| Crystal | Symmetry | Functional | Volume [Å³/atom] | experimental value |
|---|---|---|---|---|
| ZnBeF4 | Cmcm | DFT-r2SCAN | 10.9 | - |
| AlGaMo | Amm2 | r²SCAN+rVV10 | 14.9 | - |
| Cs2S4O13 | P-1 | r²SCAN+rVV10 | 16.2 | - |
| Na4O5S | P21 | r²SCAN+rVV10 | 14.0 | - |
| BaAl2O4 | P212121 | DFT-r2SCAN | 14.9 | BaAl2O4 (P6322): volume = 14.88 Å³/atom (diffraction) |
| rucklidgeite (Bi2PbTe4) | - | r²SCAN+rVV10 | 34.6 | - |
| TaRbN2 | Pna21 | DFT-r2SCAN | 19.8 | - |
| calcium superoxide (Ca(O2)2) | I41/amd | r²SCAN+rVV10 | 12.7 | - |
| Co2FeTl | Cmcm | DFT-r2SCAN | 14.4 | - |
| Pd2RbTe2 | I4/mmm | r²SCAN+rVV10 | 26.5 | - |
| Hg2V6Ta3B16 | R-3m | DFT-r2SCAN | 9.4 | - |
| Al4InZnAs5Te | Pmn21 | DFT-r2SCAN | 24.6 | - |
| KNaLa2TiVO8 | P4mm | DFT-r2SCAN | 13.6 | - |
| Ga3Co4Ta | Pmmn | DFT-r2SCAN | 12.3 | - |
| TiMn2O6 | Pnnm | DFT-r2SCAN | 9.6 | - |
| Mn4GeSi | P4mm | DFT-r2SCAN | 14.2 | - |